## Hf2ZrTiWN5 [#44]
LDA results
remark: doubtful: the cell and its end members may not have kept one structure
mixing energy relative to Hf2ZrTi2N5 and Hf2ZrW2N5 in the Imm2 structure: 7.702 meV per atom

## SiGe [P3m1], Co substituting for Si (site 1 of 3), 1 in 12
PBE results
lattice constant a: 3.969 Å
cell parameter along the c axis: 9.595 Å
avg. dopant–NN distance (4 neighbors): 2.291 Å
change in cell volume per atom: -1.229 %

## chalcopyrite-type CuPN2, (110)-oriented surface, 9.3-Å-thick slab
PBE+D4 results
calculated lowest direct band-gap energy E_dir: 1.630 eV

## MnPd4Zn [#11], (010)-oriented surface, 6.2-Å-thick slab
r²SCAN results
remark: not the ground state; doubtful
DOS spin polarization near E_F: -0.72 %

## AlVC2 [P63mc], (10-10) surface, 5.7 Å film
MACE-MPA-0 (machine-learned potential) results
specific surface energy: 1.54 J/m^2

## SnPtS2Se2 [#12], 2D sheet, 1-layer slab
PET-MAD-S 1.6+D3(BJ) (machine-learned potential) results
E_form: -0.40 eV per atom

## AgTa2Sb3 [#115], neutral Ag vacancy (V_{Ag}), 24-atom host supercell, chemical potentials taken from the elemental phases
rVV10 results
remark: doubtful: it includes the strain energy of another functional's geometry
defect formation energy: -0.34 eV

## WMoCuAl5 [P4/mmm], Co substituting for Cu, 1 in 4
PBE results
average DOS within approximately ±0.4 eV of the Fermi level: 0.286 states/eV per atom
DOS spin polarization near E_F: -35.26 %
net spin magnetic moment per cell: 2.14 Bohr magnetons
maximum spin magnetic moment on a single atom: 1.656 Bohr magnetons

## ZB InP
PBE+D4 results
atomic volume: 25.5 Å³ per atom
experiment: volume 25.41 Å³/atom (diffraction)

## ZnGeN2 [#160], (11-20)-oriented surface, 8.1-Å-thick slab
PBE results
specific surface energy: 1.13 J/m^2

## rutile GeO2 [P42/mnm]
PET-MAD-S 1.6 (machine-learned potential) results
atomic volume: 9.3 Å³ per atom
experiment: volume 9.22 Å³/atom (diffraction)

## orthorhombic TiNiSi
PET-OMat-S (machine-learned potential) results
E_form: -0.82 eV per atom